DFT results

We ran DFT-PBEsol on SrPbSe₂ (R3̄m, no. 166) and found that its calculated smallest direct gap is 1.366 eV. We ran DFT-PBE on wurtzite copper monoiodide (P6₃mc, no. 186) and found that its V/N is 28.1 Å³/atom. As measured, it has a volume of 28.51 Å³/atom (diffraction). When InS (F-43m) is calculated with DFT-PBE, the electronic density of states near the Fermi level (within about 0.2 eV) is 0.585 states/eV per atom, the average v_F is 4.616 10⁵ m/s and the ΔE (vs. Pnnm phase) is 249.2 meV/atom. When Ag₆InAuS₄ (R3̄, no. 148) is calculated with DFT-PBE, the CBM effective mass is 0.36 mₑ. We ran RPBE on Co₄NiSi₁₀ (C2/m, no. 12) and found that its electronic density of states near the Fermi level (within about 0.4 eV) is 0.287 states/eV per atom. We ran PET-OMat-S (machine-learned potential) on TiTaRuCo (P4mm, no. 99) and found that its bulk modulus B_0 is 201 GPa. We ran GFN1-xTB (tight binding) on cubic BAs (F-43m) (+3.38% shear strain between [001] and [110]) and found that its energy difference ΔE with respect to the unstrained lattice is 7.168 meV/atom and its shear stress τ is 5.200 GPa. We ran DFT-PBE on TlAg₃Se₂ (C2/m, no. 12) (biaxially strained by -0.8% in the (001) plane) and found that its V/N is 24.5 Å³/atom. When NbTaSi2 (Pmmm) (on the lattice of VTaSi2) is calculated with LAK, the electronic density of states near the Fermi level (within about 0.2 eV) is 0.405 states/eV per atom and the average v_F is 8.308 10⁵ m/s. We ran GFN1-xTB (tight binding) on Cu₂ClI (P3m1, no. 156) and found that its CBM effective mass is 0.29 mₑ. When BaPbHf₂O₆ (P4/mmm, no. 123) (biaxially strained by -4.5% in the (001) plane) is calculated with HSE06@PBE, the calculated smallest direct gap is 4.569 eV. We ran DFT (LDA) on ZrTiVN₃ (P3m1, no. 156) (-1.6% [11̄00] uniaxial strain) and found that its electronic density of states near the Fermi level (within about 0.2 eV) is 0.504 states/eV per atom. We ran DFT-r2SCAN on La₃BiAl₂O₉ (P4/mmm, no. 123) (remark: doubtful) and found that its electronic density of states near the Fermi level (within about 0.4 eV) is 0.348 states/eV per atom. We ran GW (G₀W₀@PBE) on In₃P₂As (Imm2, no. 44) and found that its calculated smallest direct gap is 0.816 eV. We ran LAK on delta2-molybdenum mononitride (-1.5% [0001] uniaxial strain) and found that its electronic density of states near the Fermi level (within about 0.2 eV) is 0.451 states/eV per atom and its average v_F is 7.193 10⁵ m/s. We ran DFT-PBEsol on HfZr₄N₅ (C2/m, no. 12) and found that its V/N is 11.7 Å³/atom. When InGaN₂ (P3m1, no. 156) (ε_biax = +1.5% in the (0001) plane, all other strains zero) is calculated with GFN1-xTB (tight binding), the energy difference ΔE with respect to the unstrained lattice is 3.839 meV/atom and the average in-plane stress (tensile positive) is 2.739 GPa. When ScLuO₃ (P3m1, no. 156) is calculated with DFT-PBE, the CBM effective mass is 1.04 mₑ. When BaY2Zr (P-6m2) (+1% uniaxial strain along [1-100]) is calculated with DFT-PBE, the electronic density of states near the Fermi level (within about 0.2 eV) is 1.337 states/eV per atom. We ran DFT (LDA) on WMoSi₄ (C2/m, no. 12) (uniaxial strain ∥ [001]: +3%, transverse dimensions constant) and found that its electronic density of states near the Fermi level (within about 0.2 eV) is 0.098 states/eV per atom. We ran CHGNet 0.3.0 (machine-learned potential) on TaH2 (Fm-3m) (remark: without LO-TO splitting) and found that its maximum zone-center phonon frequency (no LO-TO splitting) is 999 cm^-1. When CsSnClI2 (P4/mmm) (at 4 GPa) is calculated with DFT-HSE06, the calculated energy gap is 0.00 eV. We ran DFT-PBE on Heusler AuAgZn₂ and found that its density ρ is 11.29 g cm⁻³, its mean distance to the closest neighbouring atom is 2.750 Å, its a-axis length is 6.351 Å and its ⟨d_NN⟩ (Ag site, 8-fold coordination) is 2.750 Å. When it is measured, a = 6.294 Å (L2_1 Cu2MnAl type, slow cooled to room temperature). When iron tetraboride (Pnnm, no. 58) is calculated with DFT (LDA), the electronic density of states near the Fermi level (within about 0.2 eV) is 0.335 states/eV per atom. We ran DFT-PBE on Pd (Fm-3m) and found that its electronic density of states near the Fermi level (within about 0.2 eV) is 2.241 states/eV per atom, its average v_F is 2.799 10⁵ m/s, its modulus of rigidity (Hill average) is 43.12 GPa, its polycrystalline Young's modulus (Hill) is 119.3 GPa, its single-crystal elastic constant C11 is 202.6 GPa and its single-crystal elastic constant C12 is 154.3 GPa. When Pd (Fm-3m) is measured, the shear modulus is 43 GPa (polycrystal, 298 K, coarse-grained, ultrasonic), the Young's modulus is 124 GPa (fcc), the C11 is 227.1 GPa (single crystal, 300 K) and the C12 is 176 GPa (single crystal, 300 K). We ran DFT-PBE on MgHg₄Te₅ (I4̄m2, no. 119) and found that its E_form is -0.30 eV/atom. When CuIr (P-3m1) is calculated with DFT-PBE, the electronic density of states near the Fermi level (within about 0.2 eV) is 0.796 states/eV per atom. We ran DFT-r2SCAN on Mo₃C₂P (R32, no. 155) (biaxially strained by +2% in the (0001) plane) and found that its electronic density of states near the Fermi level (within about 0.2 eV) is 0.262 states/eV per atom. When berlinite (AlPO4) (P3221) (-4.5% uniaxial strain along [11-20], other dimensions held) is calculated with DFT-PBEsol, the mean distance to the closest neighbouring atom is 1.569 Å, the shortest P nearest-neighbour distance is 1.532 Å and the distance from P to its farthest first-shell neighbor is 1.537 Å. When LaPd₂As₂ (I4/mmm, no. 139) (biaxially strained by +1.5% in the (001) plane) is calculated with DFT-PBEsol, the electronic density of states near the Fermi level (within about 0.2 eV) is 0.320 states/eV per atom, the energy difference ΔE with respect to the unstrained lattice is 3.218 meV/atom and the average in-plane stress (tensile positive) is 1.736 GPa. When α-cristobalite GeO2 (P41212) is calculated with DFT-r2SCAN, the single-crystal elastic constant C44 is 46.69 GPa, the Voigt-Reuss-Hill Poisson ratio ν_VRH is 0.057, the longitudinal sound velocity v_l (polycrystalline) is 3.735 km/s, the shear sound speed (polycrystalline) is 2.559 km/s and the Debye characteristic temperature from elastic data is 338.6 K. As measured, GeO2 (amorphous) has a Poisson's ratio of 0.192, a longitudinal speed of sound of 3510 m/s, or 3.51 km/s and a Debye temperature of 309 K (low-temperature limit). As measured, GeO2 (rutile, P42/mnm) has a transverse speed of sound of 4.9 km/s (298 K). We ran DFT-PBE on SrMgCl₄ (P4/mmm, no. 123) and found that its density ρ is 2.777 g cm⁻³, its mean distance to the closest neighbouring atom is 2.862 Å, its a-axis length is 4.719 Å, its length of lattice vector c is 6.812 Å and its ⟨d_NN⟩ (Cl site, 9-fold coordination) is 3.127 Å.